crystal & space group & system & theory & volume [Å³/atom] & observed \\
\hline
MgBi4O8 & P-1, No. 2 & - & LDA & 14.7 & - \\
Ru2RhAl3 & Cmmm, No. 65 & - & HISS+SOC & 13.0 & - \\
YPt3B & P4mm, No. 99 & - & PBEsol & 15.5 & - \\
NbWRhCu & Pmm2 & - & BEEF-vdW & 15.1 & - \\
Ba4BiAsO8 & Cmmm, No. 65 & - & r2SCAN+D3(BJ)+SOC & 16.6 & - \\
magnesium metagermanate & R32, No. 155 & - & HSE06 & 9.6 & MgGeO3 (C2/c): volume = 10.88 Å³/atom (293 K, diffraction) \\
alpha-germanium telluride & R3m, No. 160 & +0.5% axial strain in the [1-100] direction & WC & 26.3 & unstrained GeTe (Fm-3m): volume = 27.16 Å³/atom (diffraction) \\
SrAlGaB2O7 & R3, No. 146 & - & r2SCAN & 14.3 & - \\
Ba2ZrSnO6 & Fm-3m & - & MACE-MPA-0 (machine-learned potential) & 15.0 & - \\
wurtzite indium phosphide & P6_3mc, No. 186 & - & WC & 25.3 & InP (F-43m): volume = 25.41 Å³/atom (diffraction) \\
Ga3Al4P6As & R3m & - & r2SCAN & 20.8 & - \\
VAu2 & Cmcm, No. 63 & - & HSE06 & 17.0 & volume = 15.93 Å³/atom (diffraction) \\
Cs2Rb2OIBr & I4mm & - & r2SCAN+D3(BJ)-ATM & 40.4 & - \\
CuAl3P2Se2 & P-4m2, No. 115 & - & PET-OMAD-S (machine-learned potential) & 20.8 & - \\
lanthanum niobate & P4/nbm, No. 125 & - & Hartree-Fock & 14.5 & LaNbO4 (C2/c): volume = 13.95 Å³/atom (diffraction) \\
NbO2 & R3m & - & vdW-DF2 & 13.3 & NbO2 (I41/a): volume = 11.59 Å³/atom (diffraction) \\
B2NP & Pmn2_1, No. 31 & -2.25% axial strain in the [010] direction & r2SCAN & 8.5 & - \\
Zr2NiGe & P21/m & - & r2SCAN & 17.9 & - \\
trigonal selenium & - & ε_biax = +4.5% in the (0001) plane & r2SCAN+rVV10 & 28.8 & unstrained Se (P3121): volume = 26.10 Å³/atom (diffraction) \\
wurtzite BeTe & P63mc & -1.2% biaxial strain in the (0001) plane & PET-MAD-S 1.6 (machine-learned potential) & 22.3 & - \\
Ti5TaN6 & P-3m1, No. 164 & - & r2SCAN+SOC & 9.7 & - \\
2-manganese tetraphosphide & - & ε_biax = +1% in the (010) plane & HSE06 & 14.5 & unstrained MnP4 (P-1): volume = 14.61 Å³/atom (diffraction) \\
tetragonal yttrium niobate & - & - & WC & 12.2 & YNbO4 (C2/c): volume = 12.36 Å³/atom (diffraction) \\
LuPdCuSn & F-43m & - & r2SCAN & 17.9 & - \\
ScPtNiSn & F-43m, No. 216 & - & HSE06 & 16.4 & - \\
Zr3Ti3Mn2CoPd3 & Cmm2, No. 35 & - & HSE06 & 15.6 & - \\
vanadium digermanide & I4/mmm, No. 139 & - & HISS+SOC & 14.0 & - \\
HfRuFeAl & F-43m & - & PBEsol & 14.2 & - \\
YZn3InO6 & R3m & - & PBEsol & 13.2 & - \\
YV2Ga2 & I4/mmm & at 15 GPa & PET-OMat-S (machine-learned potential) & 15.9 & - \\
IrPtRh2 & P2/m, No. 10 & - & r2SCAN+SOC & 14.2 & - \\
Y10CuAu & I4/mmm, No. 139 & - & PET-OMat-S (machine-learned potential) & 29.2 & - \\